* In3GaSe4 (R3m), +1.6% uniaxial strain along [11-20]: rVV10 average volume per atom 29.6 Å³ per atom
* tetragonal FrNa2AsO4 (I-42m, No. 121): M06-SX calculated band gap 5.05 eV
* BaRu2Sb2 (I4/mmm): HSE calculated band gap 0.00 eV
* hexagonal LaAlCO (P6_3mc, No. 186): vdW-DF2 effective mass of electrons 0.64 m₀
* orthorhombic PdNi3Si4 (Amm2, No. 38), -1% (100) biaxial strain: SevenNet-0 (machine-learned potential) strain-induced change in total energy 1.081 meV atom⁻¹, average in-plane normal stress (+ tensile, − compressive) -1.445 GPa
* monoclinic CaPbSn2Te4 (P2/m, No. 10): evGW0@r2SCAN calculated band gap 0.76 eV
* Ga5AlP2As4 (R3), +1.2% uniaxial strain along [1-100]: HSE calculated band gap 1.52 eV
* rhombohedral KBiSTe (R3m, No. 160): PET-OMAD-S (machine-learned potential) average volume per atom 31.1 Å³ per atom
* chalcostibite CuSbS2, ε = +3.6% along [100], all other strain components zero: HSE calculated band gap 1.64 eV [measured: unstrained CuSbS2 (Pnma): band gap = 1.5 eV]
* monoclinic GaBrI2 (Cm, No. 8): rSCAN calculated band gap 2.04 eV
* tetragonal YZn2Al2 (I4/mmm, No. 139): r2SCAN-L density of states within about 0.2 eV of the Fermi energy 0.271 states/eV per atom
* cubic Cu3Pt (Pm-3m, No. 221): r²SCAN (remark: without LO-TO splitting) highest-frequency Γ mode without LO–TO splitting 236 cm-1
* rhombohedral CdInPS (R3m, No. 160): HSE calculated band gap 1.38 eV
* monoclinic Na2CaSnSTe3 (Cm, No. 8): rVV10 calculated lowest direct band-gap energy E_dir 0.999 eV
* cubic NiAlGe (F-43m, No. 216): GGA-PBEsol electron-phonon coupling constant λ 0.352, electron MFP at 300 K 13.22 nm
* KAsS2 (P-3m1): HSE heat of formation -0.49 eV atom⁻¹
* orthorhombic LaAgTe2 (P2_12_12_1, No. 19): HISS reciprocal of the direction-averaged inverse hole effective mass 0.493 m₀
* trigonal Hf4Ga2CN (P-3m1, No. 164): HSE calculated band gap 0.00 eV
* tetragonal BaLaRuO4 (I4mm, No. 107): r²SCAN heat of formation -2.53 eV atom⁻¹
* tetragonal CuAu2Zn (I-4m2, No. 119): HSEsol density of states within about 0.2 eV of the Fermi energy 0.241 states/eV per atom, ⟨vF⟩ 13.62 10⁵ m/s
* tetragonal BeCuAgGeS4 (I-4, No. 82): LDA heat of formation -0.53 eV atom⁻¹
* Ca2PdAu (Fm-3m), +1% biaxial strain in the (110) plane, other dimensions held: GGA-PBEsol lowest optical-branch frequency at the BZ center (negative for an imaginary mode) 49.65 cm-1
* tetragonal Hf2Nb2CN3 (P4mm, No. 99): r²SCAN density ρ 10.88 g/cc, mean NN distance 2.184 Å, lattice parameter along the a axis 3.174 Å, lattice parameter c 9.043 Å, mean bond length between the Hf site and its 6 nearest neighbours 2.243 Å
* orthorhombic CN (Pnnm, No. 58), +0.8% (010) biaxial strain: RS-DDH calculated band gap 5.42 eV
* monoclinic Ta2Li (P2_1/m, No. 11), at a pressure of 20 GPa: r2SCAN+SOC density of states within about 0.2 eV of the Fermi energy 0.788 states/eV per atom
* rhombohedral BaSrLaRuO6 (R3, No. 146): GGA-PBEsol (remark: not the ground state) average volume per atom 14.9 Å³ per atom
* monoclinic Sc3HfZr2Ni6 (C2/m, No. 12), ε_biax = +2% in the (001) plane, all other strains zero: HSE density of states within about 0.4 eV of the Fermi energy 0.550 states/eV per atom, strain-induced change in total energy 9.936 meV atom⁻¹, average in-plane normal stress (+ tensile, − compressive) 4.693 GPa
* 4H-SiC, -0.5% (10-10) biaxial strain: PET-MAD-S 1.6 (machine-learned potential) average volume per atom 10.3 Å³ per atom [measured: unstrained SiC (R3m): volume = 10.33 Å³/atom (diffraction)]
* monoclinic MnFe2Co3 (P2/m, No. 10): MEAM (force field) average volume per atom 11.5 Å³ per atom
* tetragonal CuGaO2 (I-42d, No. 122): GGA-PBEsol (remark: without LO-TO splitting) highest-frequency Γ mode without LO–TO splitting 644 cm-1 [measured: CuGaO2 (rhombohedral delafossite, R-3m): highest zone-centre phonon = 729 cm⁻¹ (Raman spectroscopy)]
* cubic NaCu2 (Fd-3m, No. 227): r²SCAN heat of formation 0.13 eV atom⁻¹
* CsKRbIrH6 (F-43m): HSE (remark: doubtful: it includes the strain energy of another functional's geometry) excess enthalpy over a mechanical mixture of Fm-3m Cs2RbIrH6 and Fm-3m K2RbIrH6 7.591 meV atom⁻¹